DFT results

* triclinic Bi₃SbO₇ (space group No. 2): HSE06 volume 15 Å³ per atom [measured: volume = 14.88 Å³/atom (diffraction)]
* α-cadmium phosphide: r2SCAN bulk modulus 60 GPa [measured: bulk modulus = 64.7 GPa (powder, 295 K, synchrotron X-ray diffraction in a diamond-anvil cell)]
* rock salt strontium polonide: r2SCAN energy of formation -1.8 eV per atom
* monoclinic MgCa₂TeO₆ (11-1) (space group No. 12): r2SCAN adsorption energy of CO on a metal or metalloid ion -0.37 eV